Benchmark for C6H5BrN2O2 (Pna21)

### Volume
| source | value | notes |
|---|---|---|
| r2SCAN+rVV10 | 10.82 Å³/atom | calculated |
| measured | 11.49 Å³/atom | 296 K, diffraction |